Computed values

formula; symmetry; method; average volume per atom [A^3/atom]; experimental value
Pd5Ti2; C2/c; SevenNet-0 (machine-learned potential); 15.5; -
AlRh8Mg4Si3; Pm-3m; DFT-r2SCAN; 13.3; -
Al3Pd2PtZr3; P-62m; r2SCAN+SOC; 17.7; -
HfCuNS; R-3m; PET-OMat-S (machine-learned potential); 14.1; -
Pt4MoNb; Pmmm; DFT-PBEsol; 15.2; -
HgCdS2; P3m1; PET-OMat-S (machine-learned potential); 26.6; -
Sn3PbTe4; Cmmm; SG4; 31.2; -
AlCu2Pt; I-4m2; DFT-r2SCAN; 13.0; -
scandium monotelluride (ScTe); P4/nmm; PET-OMAD-S (machine-learned potential); 24.0; ScTe (P63/mmc): volume 24.71 Å³/atom (293 K, diffraction)
Sn8NbTa3; P422; PET-OMat-S (machine-learned potential); 22.9; -
SiGe5C4; Cm; DFT-PBEsol; 13.2; -
lanthanum scandate (LaScO3); R-3; DFT-HSE06; 14.3; LaScO3 (Pnma): volume 13.31 Å³/atom (diffraction)
Y4SeS2; R-3m; DFT-PBEsol; 23.2; -
Ni3Pt4Co2; C2/m; DFT-PBEsol; 12.7; -
In3Ga2SbAs4; Cm; DFT-PBEsol; 27.0; -
ScAgGe; P-6m2; DFT-PBEsol; 18.1; -
MgSb2; Cmce; PET-OMAD-S (machine-learned potential); 27.8; -
AlNaSi; P4/nmm; PET-OMAD-S (machine-learned potential); 20.5; volume 21.03 Å³/atom (diffraction)
Al2CoRh; P4/mmm; BEEF-vdW; 12.7; -
AuKSe; Cmcm; DFT-PBEsol; 29.2; volume 29.27 Å³/atom (diffraction)
InAg2Mg8; Imm2; DFT-r2SCAN; 21.1; -
Zn2CdRb2S4; C2/m; r2SCAN+D4; 24.1; -
ZrScN2; R-3m; DFT-r2SCAN; 11.7; -
Pd4Cu; I4/mmm; PET-OMat-S (machine-learned potential); 14.6; -
BSi2P; I-42d; DFT-PBEsol; 15.1; -
Nb4Sr4BaO15; P3m1; MACE-MPA-0 (machine-learned potential); 14.2; -
Al3Ni3Co; Imm2; DFT-r2SCAN; 12.0; -
BiMgO3; R-3; DFT-r2SCAN; 13.5; -
Cu2AlGaSeTe3; Cm; DFT-PBEsol; 25.5; -
Tl2O2ClBr; Pmm2; rVV10; 22.7; -
AlNb2Ta; P4/mmm; r2SCAN+SOC; 17.4; -
Cd6S5Se; C222; Stillinger-Weber (force field); 25.3; -